| Crystal | Space group | Case | experiment | Theory | Remark | Result |
|---|---|---|---|---|---|---|
| ZrSnTe | P4/nmm | - | - | MACE-MPA-0 (machine-learned potential) | - | bulk modulus 87 GPa |
| Li₂TaNbS₆ | R3 | - | - | DFT (PBEsol) | - | mean atomic volume 18.9 Å³/atom |
| RbMg₂AsSe | I4̄m2 | at the lattice parameters of RbCd₂AsSe | - | DFT (PBE) | doubtful | harmonic average of the effective mass of holes over crystal directions 1.054 m_0 |
| hexagonal LiIO₃ | - | uniaxial strain ∥ [0001]: +3% | - | DFT (PBEsol) | - | average strain perpendicular to the loading direction -0.252 % |
| akimotoite (MgSiO3) | R-3 | - | - | DFT (PBE) | doubtful | harmonic average of the effective mass of holes over crystal directions 2.392 m_0 |
| CdBeSeTe | Pmm2 | - | - | DFT (PBE) | - | formation energy from the elements -0.46 eV atom⁻¹ |
| BaSrTi₂O₆ | Fm3̄m | strained +3.38% in shear between [001] and [110] | BaSrTi2O6 (alloy, Pm-3m): smallest direct gap 3.96 eV (film, optical transmittance) | HSE03 | - | calculated Eg (direct) 2.806 eV |
| CrTiCN | R3m | - | - | revTPSS | not the ground state | magnetization M 0.54 μB per atom |